First-principles data

Within DFT (PBEsol), BAl7N8 (No. 8) is found to have a volume of 9.8 Å³ per atom.

Within PET-OMat-S (machine-learned potential), Y2GaAlP4 (No. 8) is found to have a volume of 25.8 Å³ per atom.

Within DFT (PBE), La2AgAl (No. 123) (under 6 GPa) is found to have a volume of 25.1 Å³ per atom.

In experiments on unstrained FeO (Fm-3m), the volume is 10.12 Å³/atom (298 K, diffraction). Within MACE-MPA-0 (machine-learned potential), FeO (iron monoxide) (No. 225) ((111) in-plane biaxial strain of +0.8%) is found to have a volume of 11.2 Å³ per atom.